{"formula": "ordered Na0.5Li0.5Cl0.5Br0.5", "sg": "No. 160", "case": "-2.25% strain along [0001], no Poisson relaxation", "xc": "DFT-PBE", "ε(0)": 11.1}
{"formula": "Nb5S8", "case": "2D form, biaxial in-plane strain ε = +3.2%", "xc": "RPBE", "electron work function [eV]": 5.86}
{"formula": "LaB6", "sg": "No. 221", "xc": "RPBE+D3", "mean atomic volume [Å³/atom]": 10.2, "observed": "volume 10.26 Å³/atom (diffraction)"}
{"formula": "CuRh2O4", "sg": "Fd-3m", "xc": "DFT-PBE", "maximum atom-resolved spin moment [Bohr magnetons]": 0.000, "observed": "CuRh2O4 (I41/amd): ordered moment 0.56 μB (for Cu, reduced by quantum fluctuations, at 4 K, by neutron diffraction, on a powder)"}
{"formula": "CdS", "sg": "No. 156", "case": "-1.5% biaxial strain parallel to (0001)", "xc": "DFT-r2SCAN", "lattice strain perpendicular to the (0001) planes [%]": 1.393}
{"formula": "ZrMoN2", "sg": "No. 187", "xc": "DFT-PBE", "remark": "doubtful", "lattice parameter c [Å]": 5.650}
{"formula": "hexagonal WC", "sg": "P-6m2", "xc": "DFT-PBEsol", "DOS near EF (about ±0.2 eV) [states/eV per atom]": 0.145, "GH [GPa]": 297.7, "VRH Young's modulus [GPa]": 719.0, "elastic constant C11 [GPa]": 738.8, "elastic constant C12 [GPa]": 242.4, "elastic constant C13 [GPa]": 187.9, "observed": "shear modulus 262 GPa (298 K), Young's modulus 720 GPa (hexagonal), C11 720 GPa (single crystal), C12 254 GPa (single crystal, ultrasonic pulse-echo), C13 267 GPa (single crystal)"}
{"formula": "CoPdSbAs", "sg": "No. 25", "case": "biaxially strained by +2.4% in the (001) plane, cell otherwise fixed", "xc": "DFT-r2SCAN", "mean in-plane stress (negative in compression) [GPa]": 6.370}
{"formula": "GdOs2Pd2B4", "sg": "No. 77", "xc": "PBE+U", "ΔEf [eV atom⁻¹]": -0.34}
{"formula": "CaRuN2", "sg": "No. 160", "xc": "DFT-PBE", "DOS near EF (about ±0.2 eV) [states/eV per atom]": 0.422, "average electron speed at the Fermi level [10⁵ m/s]": 2.858}
{"formula": "HfMoCN", "sg": "No. 156", "xc": "DFT-r2SCAN", "DOS near EF (about ±0.2 eV) [states/eV per atom]": 0.358, "average electron speed at the Fermi level [10⁵ m/s]": 3.851}
{"formula": "K2AgFeF6", "sg": "No. 139", "xc": "PBE+U", "magnetization M [μB per atom]": 0.00}
{"formula": "HfSiC2", "sg": "No. 186", "xc": "PBE+SOC", "calculated energy gap [eV]": 1.00}
{"formula": "cubic SrTiO3", "sg": "Pm-3m", "case": "+1.5% uniaxial strain along [111], other dimensions held", "xc": "SevenNet-l3i5 (machine-learned potential)", "lowest q = 0 optical phonon frequency ν_opt (minus sign if imaginary) [1/cm]": -163.3}
{"formula": "ZrSiSe", "sg": "P4/nmm", "xc": "DFT (LDA)", "remark": "doubtful", "GH [GPa]": 89.97, "VRH Young's modulus [GPa]": 219.2, "elastic constant C11 [GPa]": 255.6, "elastic constant C12 [GPa]": 75.03, "elastic constant C13 [GPa]": 82.38, "elastic constant C33 [GPa]": 185.5}
{"formula": "B2 CoAl", "sg": "Pm-3m", "case": "on the lattice of CoFe", "xc": "revPBE", "magnetization M [μB per atom]": 0.00}
{"formula": "TiTaC2", "sg": "No. 160", "xc": "DFT (LDA)", "mean atomic volume [Å³/atom]": 13.1}
{"formula": "La8NiAl3", "sg": "No. 186", "xc": "DFT-PBE", "mean atomic volume [Å³/atom]": 29.5}
{"formula": "InGaSe2", "case": "sheet", "xc": "DFT-PBEsol", "lattice parameter along the a axis [Å]": 3.862, "average nearest-neighbour interatomic distance [Å]": 2.554, "out-of-plane distance between the outermost atoms [Å]": 5.093}
{"formula": "ordered Li0.8Na0.2F", "sg": "No. 139", "xc": "optB88-vdW", "remark": "doubtful: it includes the strain energy of another functional's geometry", "ΔEf [eV atom⁻¹]": -3.10}
{"formula": "NbRu", "sg": "P4/mmm", "xc": "SevenNet-0 (machine-learned potential)", "lowest q = 0 optical phonon frequency ν_opt (minus sign if imaginary) [1/cm]": -38.15}
{"formula": "PtFe", "sg": "No. 221", "xc": "DFT-r2SCAN", "remark": "not the ground state", "mean atomic volume [Å³/atom]": 14.2, "observed": "PtFe (P4/mmm): volume 13.70 Å³/atom (diffraction)"}
{"formula": "rhombohedral BaTiO3", "case": "uniaxial strain ε = +0.8% along [0001]", "xc": "DFT-PBEsol", "mean lateral strain ε_lat [%]": -0.089}
{"formula": "NbWMoSi6", "sg": "No. 44", "xc": "DFT-PBEsol", "DOS near EF (about ±0.2 eV) [states/eV per atom]": 0.253}
{"formula": "Ti3Mn2Al2B3", "sg": "No. 166", "xc": "DFT-PBE", "lattice parameter along the a axis [Å]": 3.072, "lattice parameter c [Å]": 47.24}
{"formula": "ordered In0.75Ga0.25Te0.5Se0.5", "case": "2D form, uniaxial ΔL/L0 = -2% along the in-plane direction orthogonal to a shortest lattice vector", "xc": "DFT-HSE06", "calculated energy gap [eV]": 2.11}
{"formula": "ZrZn2", "sg": "No. 227", "case": "constrained to the TaZn2 lattice", "xc": "MACE-MPA-0 (machine-learned potential)", "lowest q = 0 optical phonon frequency ν_opt (minus sign if imaginary) [1/cm]": 135.9}
{"formula": "MoReS3Se", "sg": "No. 156", "xc": "PBE+D3(BJ)", "DOS near EF (about ±0.4 eV) [states/eV per atom]": 0.438, "spin polarization near the Fermi level [%]": 7.75, "maximum atom-resolved spin moment [Bohr magnetons]": 0.310}
{"formula": "β-Sn3N4", "sg": "No. 176", "xc": "SevenNet-l3i5 (machine-learned potential)", "remark": "without LO-TO splitting", "highest phonon wavenumber at q = 0 (without LO–TO splitting) [1/cm]": 709}
{"formula": "In2AlP2Sb", "sg": "No. 119", "case": "+0.75% biaxial strain parallel to (001)", "xc": "DFT (LDA)", "remark": "without LO-TO splitting", "highest phonon wavenumber at q = 0 (without LO–TO splitting) [1/cm]": 385}
{"formula": "CsCu3S2", "sg": "P-3m1", "xc": "DFT-PBE", "electron effective mass [m0]": 0.48}
{"formula": "LaYB8C4", "sg": "No. 139", "xc": "DFT (LDA)", "mean atomic volume [Å³/atom]": 9.0}